First-principles data

Within PBE0, GdNbO₄ (space group No. 15) is found to have a magnetic moment of 1.2 Bohr magnetons per atom.
Within WC, CeMn₃B₂ (space group No. 191) is found to have a magnetic moment of 0.7 Bohr magnetons per atom.
Within r²SCAN+rVV10, Ru₂CoAl₂ (space group No. 139) is found to have a magnetic moment of 0.6 Bohr magnetons per atom.
Within GGA-PBEsol, GdMn₂Si₂ (space group No. 139) (-0.8% equibiaxial strain in (001)) is found to have a magnetic moment of 2.1 Bohr magnetons per atom. In the lab, unstrained GdMn2Si2 (tetragonal ThCr2Si2-type, I4/mmm) shows a saturation moment per atom of 0.9 μB (5 K, vibrating sample magnetometry).
Within r2SCAN meta-GGA, LiFe₂B₂ (space group No. 139) (in the MgFe₂B₂ lattice) is found to have a magnetic moment of 0.0 Bohr magnetons per atom.
CrTe (space group No. 119) was studied in GGA-PBEsol (remark: not the ground state), where its magnetic moment equals 0.0 Bohr magnetons per atom. In the lab, CrTe (P63/mmc) shows a saturation moment per atom of 1.25 μB.
Within GGA-PBEsol, Mn₂Co₃Si (space group No. 65) is found to have a magnetic moment of 1.5 Bohr magnetons per atom.
Within GGA-PBEsol, Fe₃Se₄ (space group No. 12) (uniaxial strain ε = -3% along [100]) is found to have a magnetic moment of 0.0 Bohr magnetons per atom. When unstrained Fe3Se4 (C2/m) is measured, the saturation moment per atom is 0.1286 μB (powder, experimental value quoted from Lambert-Andron 1969).
Within GGA-PBEsol, Ti₂NbTe₄ (space group No. 12) (+2.25% equibiaxial strain in (001)) is found to have a magnetic moment of 0.1 Bohr magnetons per atom.
Within r²SCAN-L, Mn₃SeO₈ (space group No. 3) (remark: not the ground state) is found to have a magnetic moment of 0.8 Bohr magnetons per atom.
MnC₁₈N₅H₁₆O₄ (space group No. 2) (uniaxial strain ε = +4.5% along [001]) was studied in r²SCAN+SOC, where its magnetic moment equals 0.1 Bohr magnetons per atom.
Within r2SCAN meta-GGA, BaFeSeO₆ (space group No. 5) (↑↑↓↓) is found to have a magnetic moment of 0.0 Bohr magnetons per atom.
Ba₂FePbO₆ (space group No. 225) was studied in r2SCAN meta-GGA (remark: not the ground state), where its magnetic moment equals 0.4 Bohr magnetons per atom.
Within r2SCAN meta-GGA, MnFe8Pd2Ni (space group Pmm2) (+2.4% uniaxial strain along [001], other dimensions held) is found to have a magnetic moment of 2.3 Bohr magnetons per atom.
Within MS1, CaCo₃SiGe₃O₁₂ (space group No. 148) is found to have a magnetic moment of 0.5 Bohr magnetons per atom.
Within SCAN+rVV10, PtFeP₂ (space group No. 11) is found to have a magnetic moment of 0.1 Bohr magnetons per atom.
ordered Fe₅Sn₀.₅Ge₀.₅ (space group No. 12) was studied in r2SCAN meta-GGA, where its magnetic moment equals 2.2 Bohr magnetons per atom.
CdCrF₆ (space group No. 148) was studied in r2SCAN meta-GGA, where its magnetic moment equals 0.2 Bohr magnetons per atom.
Within MS-B86bl, Ruddlesden–Popper Sr₃V₂O₇ is found to have a magnetic moment of 0.2 Bohr magnetons per atom.
Ir₅Pt₃Ni₂ (space group No. 8) (ordered, space group Cm, 52% unlike pairs) was studied in GGA-PBEsol, where its magnetic moment equals 0.1 Bohr magnetons per atom.
Ba₃HfMn₂O₉ (space group No. 164) (sheared by +1.5% between the [0001] and [11-20] axes) was studied in TASK, where its magnetic moment equals 0.0 Bohr magnetons per atom.
Within GGA-PBEsol, CrIn (space group No. 227) is found to have a magnetic moment of 0.0 Bohr magnetons per atom.
MnPt (space group No. 51) was studied in MVS, where its magnetic moment equals 0.0 Bohr magnetons per atom.
Ni₇Pd₂ (space group No. 162) was studied in PBEsol+SOC, where its magnetic moment equals 0.6 Bohr magnetons per atom.
Within r2SCAN meta-GGA, Fe3CoPd2Ni6 (space group P4mm) (+1.5% biaxial strain in the (110) plane) is found to have a magnetic moment of 1.4 Bohr magnetons per atom.
Within AM05, Ba₂CoAuN₂ (space group No. 47) (in the Ba₂CoCuN₂ lattice) is found to have a magnetic moment of 0.0 Bohr magnetons per atom.
β-USi2 (space group P6/mmm) was studied in DFT-LDA, where its magnetic moment equals 0.4 Bohr magnetons per atom.
Within OFR2, VFeRhPt (space group No. 47) (under an applied pressure of 12 GPa) (remark: doubtful) is found to have a magnetic moment of 0.4 Bohr magnetons per atom.
Within PBEsol+SOC, CaFe₅ (space group No. 191) is found to have a magnetic moment of 1.9 Bohr magnetons per atom.
Co₃Pd₂Ni₃ (space group No. 156) was studied in TM, where its magnetic moment equals 1.0 Bohr magnetons per atom.
Mn2AlB2 MAB phase (space group Cmmm) (+2.4% biaxial strain in the (100) plane) was studied in r2SCAN meta-GGA, where its magnetic moment equals 0.2 Bohr magnetons per atom.
Within r²SCAN+rVV10, Co₂Se (space group No. 63) is found to have a magnetic moment of 1.0 Bohr magnetons per atom.